First-principles data

Within r2SCAN+U, TiMn3O6 in R3 is found to have a largest atomic magnetic moment of 4.14 μB, a magnetization of 0.00 T and an energy of the lowest non-ferromagnetic order relative to the ferromagnetic state of -22 meV per magnetic atom.
Zn2Ce in Imma was studied in PBE, where its largest atomic magnetic moment equals 0.73 μB, its magnetization equals 0.18 T, its absolute value of the spin polarization at E_F equals 62 % and its energy of the lowest non-ferromagnetic order relative to the ferromagnetic state equals 9 meV per magnetic atom. Measurements on it find an ordered moment of 1.6 μB (for Ce, give or take 0.2, at 4.2 K, by neutron diffraction).
Within r2SCAN, MnCu2SiTe4 in I-42m is found to have a largest atomic magnetic moment of 4.37 μB, a magnetization of 0.00 T and an energy of the lowest non-ferromagnetic order relative to the ferromagnetic state of -5 meV per magnetic atom.
Within r2SCAN+U, Y2FeMoO7 in Imma (remark: the magnetic order is undecided) is found to have a largest atomic magnetic moment of 3.98 μB, a magnetization of 0.09 T and an energy of the lowest non-ferromagnetic order relative to the ferromagnetic state of -55 meV per magnetic atom.
Zr2Mo3Fe in P63/mmc was studied in r2SCAN, where its largest atomic magnetic moment equals 2.74 μB, its magnetization equals 0.00 T, its absolute value of the spin polarization at E_F equals 0.0 % and its energy of the lowest non-ferromagnetic order relative to the ferromagnetic state equals -93 meV per magnetic atom.
Mn2NiK3O6 in C2/m was studied in r2SCAN+U+rVV10, where its largest atomic magnetic moment equals 3.32 μB, its magnetization equals 0.00 T and its energy of the lowest non-ferromagnetic order relative to the ferromagnetic state equals -25 meV per magnetic atom.
MnPt2Zn in P4/mmm was studied in r2SCAN, where its largest atomic magnetic moment equals 4.07 μB, its magnetization equals 0.00 T, its absolute value of the spin polarization at E_F equals 0.0 % and its energy of the lowest non-ferromagnetic order relative to the ferromagnetic state equals -40 meV per magnetic atom.
Within r2SCAN, V2CoS4 in Fd-3m is found to have a largest atomic magnetic moment of 2.23 μB, a magnetization of 0.10 T and an absolute value of the spin polarization at E_F of 100 %.